Calculated properties

PBEsol predicts that C15 Mg2Gd has a cell volume per atom of 25.7 Å³/atom. As measured, it has a volume of 26.27 Å³/atom (diffraction).